Compound; Space group; Case; Functional; Remark; Result; measured
Au7GaSn2Sb2; I4/mmm, no. 139; neutral gallium-on-gold antisite (10-fold site), 24 atoms per supercell, pure elements as reference; PBEsol; doubtful; defect formation energy -0.13 eV; -
La2NiGa6; Fm-3m, no. 225; (110) surface plane, 12.5-Å-thick slab; MACE-MPA-0 (machine-learned potential); -; surface energy 0.94 J/m²; -
Zr3TiCo4Ge4; Cm, no. 8; -; HSE06; -; volume 15.1 Å³ per atom; -
B4NP2As; Cm, no. 8; (010) surface plane, 4.6-Å-thick slab; HSE06; -; calculated smallest direct gap 0.739 eV; -
La2Pt4CuSi3; C222; As substituting for Si (5-fold site), 1 in 9; PBEsol; -; density of states within about 0.4 eV of the Fermi level 0.513 states/eV per atom; -
PbSnSSe; Cm, no. 8; -; PBEsol; -; "shear modulus (Hill average) 31.91 GPa; Young's modulus (Hill average) 80.75 GPa; Poisson's ratio (Hill average) 0.265; longitudinal speed of sound in a polycrystal 3.778 km/s; transverse speed of sound in a polycrystal 2.136 km/s; elastic Debye temperature 238.9 K"; -
RhCo2Pt; I-4m2; (100) surface, 7.4 Å film; r2SCAN+rVV10; -; work function 4.78 eV; -
CaAu2O4; I41/a, no. 88; selenium substitutional on oxygen, site fraction 1/16; HSE06; -; "calculated widest gap near the Fermi level 2.756 eV; calculated gap between filled and empty levels 2.756 eV"; -
Ag3Cu2; P4/nmm, no. 129; -; r2SCAN+D3(BJ)-ATM; -; density of states within about 0.2 eV of the Fermi level 0.267 states/eV per atom; -
yttrium disilicide (YSi2); P6/mmm, no. 191; palladium substitutional on silicon, site fraction 1/16; r2SCAN+SOC; -; substitution energy -3.01 eV; -
ordered Hf0.5Ti0.5W7; Cmmm, no. 65; neutral tungsten vacancy (site 5 of 6), 32 atoms per supercell, pure elements as reference; vdW-DF2; doubtful: it includes the strain energy of another functional's geometry; defect formation energy 3.11 eV; -
Ca2Pt2Ga; P-1, no. 2; -; BEEF-vdW; -; density of states within about 0.4 eV of the Fermi level 0.360 states/eV per atom; -
RbCrSnSe4; Pm; neutral Se vacancy (site 1 of 4), 28-atom cell; r²SCAN; -; "mean outward shift of the defect site's first shell of neighbours 0.083 Å; largest shift of a host atom 1.825 Å"; -
AlB2N3; P63/mcm, no. 193; atomically thin sheet, thickness of 2 layers; r2SCAN+rVV10; -; "mean distance to the nearest neighbour 1.513 Å; height between the outermost atoms 3.549 Å; mean spacing of the layers 3.518 Å"; -
CdZnSeTe; P1, no. 1; neutral zinc vacancy (site 1 of 4), 32 atoms per supercell, pure elements as reference; BEEF-vdW; doubtful: it includes the strain energy of another functional's geometry; defect formation energy 1.93 eV; -
Rb3AuI2; I4/mmm, no. 139; (100) surface plane, 5.1-Å-thick slab; HSE06; -; calculated band gap 3.64 eV; -
wurtz-stannite Cu2CdSiS4; -; germanium substitutional on copper, site fraction 1/8; r²SCAN; -; substitution energy 2.84 eV; -
Ga2Al2N3As; P1; neutral Ga vacancy (site 3 of 4), 32-atom cell; r2SCAN+SOC; -; density of states within about 0.4 eV of the Fermi level 0.123 states/eV per atom; -
PbMn2O6; P-31m, no. 162; -; MVS; not the ground state; "density of states within about 0.4 eV of the Fermi level 0.081 states/eV per atom; spin polarisation near the Fermi level 98.49 %; largest spin moment on one atom 3.031 μB"; -
InS; Pnnm; Fe substituting for S, 1 in 16; AM05; doubtful; calculated widest gap near the Fermi level 0.431 eV; undoped InS (β, orthorhombic, Pnnm): band gap = 2.07 eV (indirect)
In4PAs2Sb; P-42m, no. 111; neutral antimony-on-arsenic antisite, 32 atoms per supercell, pure elements as reference; MACE-MPA-0+D3(BJ) (machine-learned potential); -; defect formation energy 0.33 eV; -
epsilon-FeSi; P213; Ru substituting for Si, 1 in 16; r²SCAN; doubtful: the moment doesn't fit the electron count, so bands are partly filled on this k-mesh; calculated gap between filled and empty levels 0.000 eV; -
NbNiGe; I4/mmm, no. 139; gallium substitutional on germanium, site fraction 1/10; r²SCAN; -; density of states within about 0.4 eV of the Fermi level 0.623 states/eV per atom; -
Sr4Ni2Pt6Si7Ge; I-42m, no. 121; -; PBEsol; -; energy of formation -0.85 eV per atom; -
stannite Cu2ZnSiTe4; I-42m, no. 121; indium substitutional on silicon, site fraction 1/4; PBEsol; -; substitution energy -0.52 eV; -
CdHg2Zn3Te6; Cm, no. 8; neutral zinc vacancy (site 2 of 3), 36 atoms per supercell, pure elements as reference; HSE06; doubtful: it includes the strain energy of another functional's geometry; defect formation energy 3.04 eV; -
Sc5AsTe5; C2/m, no. 12; lutetium substitutional on scandium (site 3 of 3), site fraction 1/20; r²SCAN; -; substitution energy -0.12 eV; -
gupeiite (triiron silicide); -; -; r²SCAN; -; "density of states within about 0.4 eV of the Fermi level 0.702 states/eV per atom; spin polarisation near the Fermi level -31.59 %; largest spin moment on one atom 2.571 μB"; ordered moment = 2.4 μB (for Fe)
NiAg2Zn5; I4/mmm, no. 139; -; r²SCAN; -; "lattice constant a 4.021 Å; lattice constant c 13.93 Å; density 8.867 g/cm³; mean distance to the nearest neighbour 2.594 Å; shortest distance between two atoms 2.552 Å"; -
MgPt6Al; P4/mmm; neutral Pt-on-Al antisite, 32-atom cell; MS-PBEl; -; density of states within about 0.4 eV of the Fermi level 0.784 states/eV per atom; -
CdInSbS; R3m, no. 160; (11-20) surface plane, 8.8-Å-thick slab; HSE06; -; ionization potential 5.48 eV; -
HgPtCl6; C2/m, no. 12; -; HSE06+D3; -; calculated smallest direct gap 2.583 eV; -